First-principles data

HSE06 predicts that a neutral O-site vacancy (next to 2 Ge and 1 Sn) in SnGeO₄ (space group Pmn2₁, No. 31) (calculated in a cell of 24 atoms) has a theoretical largest energy gap near the Fermi level of 1.636 eV and a theoretical electronic gap between occupied and empty levels of 1.636 eV.
PBE+U gives Li incorporated on the Mg sublattice in magnesium gallium oxide (MgGa₂O₄) (space group I4₁/amd, No. 141) (1 of 4 replaced) a theoretical largest energy gap near the Fermi level of 3.259 eV and a theoretical electronic gap between occupied and empty levels of 0.000 eV.
HSE06@PBE predicts that Hf substituting for Zr in rutile-type ZrO2 (space group P42/mnm) (1 in 8) has a theoretical largest energy gap near the Fermi level of 5.602 eV and a theoretical electronic gap between occupied and empty levels of 5.602 eV. As measured, undoped ZrO2 (phase not stated) has a band gap of 5.8 eV (indirect).
LDA predicts that a neutral Li interstitial in WMoSe₂Te₂ (space group P3m1, No. 156) (calculated in a cell of 24 atoms) has a theoretical largest energy gap near the Fermi level of 0.469 eV and a theoretical electronic gap between occupied and empty levels of 0.000 eV.
PBEsol+D3(BJ) predicts that GaAlO₃ (space group R32, No. 155) has a theoretical largest energy gap near the Fermi level of 3.976 eV and a theoretical electronic gap between occupied and empty levels of 3.976 eV. Experimentally, GaAlO3 (alloy, R-3c) has a band gap of 6.45 eV (film, XPS energy-loss onset).
vdW-DF-cx predicts that GaAl₄P₅ (space group I-4, No. 82) has a theoretical largest energy gap near the Fermi level of 1.510 eV and a theoretical electronic gap between occupied and empty levels of 1.510 eV.
HSE06@PBE predicts that Ba2OI2 (space group Ibam) has a theoretical largest energy gap near the Fermi level of 4.281 eV and a theoretical electronic gap between occupied and empty levels of 4.281 eV.
HSE06 predicts that a neutral Ge-site vacancy in HfGeTe₄ (space group Cmc2₁, No. 36) (calculated in a cell of 36 atoms) (remark: doubtful: the step to a band edge, which was taken from another method's bands, may not hold here) has a theoretical largest energy gap near the Fermi level of 0.433 eV and a theoretical electronic gap between occupied and empty levels of 0.000 eV. Experimentally, undoped HfGeTe4 (Cmc21) has an optical gap of 0.6 eV (assuming an indirect gap, at room temperature, from a Tauc plot of absorption).
HSE06@PBE gives a neutral P-on-As antisite (site 6 of 6) in GaAl6PAs6 (space group P1) (28-atom cell) a theoretical largest energy gap near the Fermi level of 2.085 eV and a theoretical electronic gap between occupied and empty levels of 2.085 eV.
PBEsol predicts that Cd incorporated on the In sublattice (site 1 of 2) in In₂GaP₃ (space group P3m1, No. 156) (+0.5% biaxial strain in the (0001) plane (cubic {111}), 1 in 8 substituted) has a theoretical largest energy gap near the Fermi level of 0.432 eV and a theoretical electronic gap between occupied and empty levels of 0.000 eV.
HSE06 gives Sb incorporated on the Si sublattice in willemite-II trisilicon tetranitride (with 8.33% antimony) a theoretical largest energy gap near the Fermi level of 1.874 eV, a theoretical electronic gap between occupied and empty levels of 0.766 eV and a highest spin magnetic moment among all atomic sites of 0.182 μB. Experiment gives undoped Si3N4 (amorphous) a band gap of 5.0 eV (stoichiometric).
HSE06 predicts that a neutral Zn-site vacancy (site 2 of 3) in MgHgZn₃S₅ (space group Cm, No. 8) (calculated in a cell of 30 atoms) (remark: doubtful: the moment doesn't fit the electron count, so bands are partly filled on this k-mesh) has a theoretical largest energy gap near the Fermi level of 1.890 eV, a theoretical electronic gap between occupied and empty levels of 0.000 eV, a total spin moment ms of the cell of 1 μB and a highest spin magnetic moment among all atomic sites of 0.172 μB.
PBE gives a neutral O-site vacancy (4-fold site) in Hf₃ZrO₈ (space group I-42m, No. 121) (calculated in a cell of 24 atoms) a theoretical largest energy gap near the Fermi level of 2.543 eV and a theoretical electronic gap between occupied and empty levels of 1.137 eV.
PBE predicts that a neutral B-on-C antisite in LiBC (space group P63/mmc) (54-atom cell) (remark: doubtful: the moment doesn't fit the electron count, so bands are partly filled on this k-mesh) has a theoretical largest energy gap near the Fermi level of 0.419 eV and a theoretical electronic gap between occupied and empty levels of 0.000 eV.
HSEsol gives In₂GaAlN₄ (space group P3m1, No. 156) a theoretical largest energy gap near the Fermi level of 1.739 eV and a theoretical electronic gap between occupied and empty levels of 1.739 eV.
HSEsol gives ScGaO3 (space group Cm) a theoretical largest energy gap near the Fermi level of 4.376 eV and a theoretical electronic gap between occupied and empty levels of 4.376 eV.